DFT results

GGA-PBEsol run on AlPtCo2 [I4/mmm, tetragonal], (100) surface, 5.5 Å thick finished: net magnetic moment μ = 0.7 μB per atom
GGA-PBEsol run on FeCo [R-3m, rhombohedral] finished: net magnetic moment μ = 1.9 μB per atom [measured: FeCo (CsCl type (B2), Pm-3m): saturation moment per atom = 2.35 μB (atomically ordered)]
GGA-PBEsol run on PdNi, slab cut parallel to the (110) plane, ~8 Å thick ({100} of the parent cubic lattice) finished: net magnetic moment μ = 0.6 μB per atom
LDA run on VTiS4 [P2/m, monoclinic] (remark: doubtful) finished: net magnetic moment μ = 0.0 μB per atom
r2SCAN+rVV10 run on Mn2P2As3Cl3 [P31m] finished: net magnetic moment μ = 0.9 μB per atom
LDA run on AgCo [P-6m2, hexagonal], (11-20) surface, 7.9 Å thick finished: net magnetic moment μ = 0.8 μB per atom
LDA (VWN) run on TiCoGe [P-62m] finished: net magnetic moment μ = 0.0 μB per atom
WC run on NiFe3P2 [Pmn21, orthorhombic] finished: net magnetic moment μ = 0.6 μB per atom
revPBE run on CrV3Te6 [R-3, rhombohedral] finished: net magnetic moment μ = 0.9 μB per atom
GGA-PBEsol run on Bi2Fe2Rb [I4/mmm, tetragonal], (101) surface, 10.5 Å thick finished: net magnetic moment μ = 1.0 μB per atom
r²SCAN run on bismuth iron oxide (BiFeO3) [R3c, rhombohedral] (remark: not the ground state) finished: net magnetic moment μ = 0.9 μB per atom [measured: BiFeO3 (perovskite): saturation moment per atom = 0.01 μB (in a saturating field, 5 K, weak ferromagnetism of canted antiferromagnet, epitaxial film, SQUID magnetometry)]
GGA-PBE run on iron monoantimonide (FeSb) [P63/mmc, hexagonal], (10-10) surface, 3.4 Å thick finished: net magnetic moment μ = 1.2 μB per atom
LDA run on CrPSe4 [C2/m, monoclinic], two-dimensional (2D) nanosheet, 1-layer slab finished: net magnetic moment μ = 0.5 μB per atom
HSE run on NiAs-type chromium(II) telluride, (11-20) surface, 4.0 Å thick finished: net magnetic moment μ = 2.0 μB per atom
GGA-PBEsol run on fct iron platinum, (110) surface, 7.6 Å thick finished: net magnetic moment μ = 1.7 μB per atom
LDA run on Cr2SbTe [P-6m2, hexagonal], (11-20) surface, 4.0 Å thick finished: net magnetic moment μ = 1.5 μB per atom
GGA-PBEsol run on PdPtFe2 [I4/mmm, tetragonal], (100) surface, 7.6 Å thick finished: net magnetic moment μ = 1.7 μB per atom
GGA-PBE run on tetragonal rutile vanadium(IV) oxide, (001) surface, 4.2 Å thick finished: net magnetic moment μ = 0.1 μB per atom
GGA-PBE run on Ir2Ni, (0001) film, about 13 Å thick ({111} on the underlying cubic axes) finished: net magnetic moment μ = 0.2 μB per atom
GGA-PBE run on chromium thiobromide (CrSBr) [Pmmn, orthorhombic] finished: net magnetic moment μ = 1.0 μB per atom [measured: saturation moment per atom = 0.9167 μB (orthorhombic layered van der Waals, single crystal, in a saturating field, magnetization)]
LDA run on silver chromium disulfide (AgCrS2) [R3m, rhombohedral], (11-20) surface, 5.2 Å thick finished: net magnetic moment μ = 0.8 μB per atom
GGA-PBE run on FeNiO2 [P4/mmm] finished: net magnetic moment μ = 1.5 μB per atom
GGA-PBE run on Mn2SbBi [P-6m2, hexagonal], (11-20) surface, 8.4 Å thick finished: net magnetic moment μ = 1.7 μB per atom
GGA-PBE run on NiCoFe2B2 [Fmm2, orthorhombic] finished: net magnetic moment μ = 0.8 μB per atom
LDA run on Heusler FeCo2Ge finished: net magnetic moment μ = 1.2 μB per atom [measured: saturation moment per atom = 1.427 μB (polycrystal, 1.8 K, VSM)]
GGA-PBE run on CrTiSb2 [P-3m1, trigonal], (11-20) surface, 6.1 Å thick finished: net magnetic moment μ = 0.8 μB per atom
LDA run on gold (Au), slab cut parallel to the (111) plane, about 12 Å thick, with nickel in place of the outermost gold finished: net magnetic moment μ = 0.2 μB per atom
GGA-PBEsol run on NiFe3 [Fm-3m, cubic], (110) surface, 7.9 Å thick finished: net magnetic moment μ = 2.2 μB per atom
GGA-PBE run on TiAgGe [P-62m, hexagonal], (10-10) surface, 5.8 Å thick finished: net magnetic moment μ = 0.1 μB per atom
GGA-PBEsol run on CoNi2, (0001) film, about 12 Å thick ({111} on the underlying cubic axes), with Cu for the outermost Ni finished: net magnetic moment μ = 0.7 μB per atom
HSEsol run on Sn3VO8 [Immm, orthorhombic] finished: net magnetic moment μ = 0.1 μB per atom
GGA-PBE run on Co3Fe [Pm-3m] finished: net magnetic moment μ = 1.8 μB per atom